MgMnCl4 (space group Fdd2) / r²SCAN+U+rVV10 / volume 21.7 Å³/atom
Sc4Sr3O9 (space group R3, No. 146) / PBE / volume 14.0 Å³/atom
WMg2N3 (space group C2/c, No. 15) / r2SCAN / volume 11.8 Å³/atom
NiAs-type SnPt (space group P6_3/mmc, No. 194) / rev-vdW-DF2 / volume 20.5 Å³/atom; vs expt.: volume 19.91 Å³/atom (diffraction)
CoRe6B2 (space group Pbcn, No. 60) / r2SCAN / volume 12.1 Å³/atom
GaCsCl4 (space group Ccce, No. 68) / PBE / volume 38.9 Å³/atom; vs expt.: GaCsCl4 (Pnma): volume 32.73 Å³/atom (diffraction)
HfOS (space group P2_13, No. 198) / r²SCAN+rVV10 / volume 15.1 Å³/atom
VMo4GeB2 (space group I4/mcm), no spin / r2SCAN / volume 12.5 Å³/atom
Ruddlesden-Popper Co2K3F7 / r2SCAN / volume 14.3 Å³/atom
AuNa2RbO2 (space group Pnnm, No. 58) / r²SCANh / volume 18.7 Å³/atom; vs expt.: volume 18.90 Å³/atom (diffraction)
InNaF4 (space group P2/c, No. 13) / r2SCAN / volume 13.8 Å³/atom
BaLiSeF (space group P4/nmm, No. 129) / r²SCAN+rVV10 / volume 21.2 Å³/atom
SrMg5P4 (space group P-3m1) / LAK / volume 21.3 Å³/atom
Bi2YLi2K (space group P-3m1, No. 164) / r2SCAN / volume 28.9 Å³/atom
Y2O5C (space group Cmcm, No. 63) / r2SCAN / volume 12.1 Å³/atom
CdBaO2 (space group Pnma, No. 62) / r²SCANh / volume 16.8 Å³/atom; vs expt.: volume 16.86 Å³/atom (diffraction)
VNiBr6 (space group R-3, No. 148) / r²SCAN+U+rVV10 / volume 24.3 Å³/atom
CuSe2Cl6 (space group P-1, No. 2) / r²SCAN+rVV10 / volume 25.7 Å³/atom
PdTlPb (space group P4/mbm), no spin / r²SCAN+rVV10 / volume 22.5 Å³/atom
VNaN2 (space group R-3m, No. 166) / r2SCAN / volume 10.2 Å³/atom
MnZn4O2N3 (space group P1, No. 1) / r²SCAN+rVV10 / volume 11.3 Å³/atom
LiSrAlP2 (space group I-4m2) / r2SCAN / volume 19.8 Å³/atom
BeMgO2 (space group P3_121, No. 152) / r2SCAN / volume 8.7 Å³/atom
Au2PtK4 (space group R-3m, No. 166) / HSE06 / volume 36.7 Å³/atom